Simulation summary

Task: estimate the r²SCAN result for IrNaS2 in #164.
Answer: min. optical phonon freq. at Γ (imag. as negative) 124.6 cm^-1, mean electronic dielectric constant ε∞ 8.479 and directionally averaged long-wavelength refractive index 2.912

Q: What does r²SCAN give for CdHg2Zn2O5 in R3m (remark: without LO-TO splitting)?
A: The highest-frequency Γ mode without LO–TO splitting is 580 cm^-1.

As measured, unstrained Ni3Sn (P63/mmc) has a volume of 12.89 Å³/atom (diffraction).
Q: What does GGA-PBEsol give for hexagonal Ni3Sn (under uniaxial strain of +2.4% in the [1-100] direction)?
A: The cell volume per atom is 13 Å3/atom.

Q: What does SOGGA give for ordered Ta0.5Nb0.5AsP in #8?
A: The formation energy per atom is -0.7 eV atom⁻¹.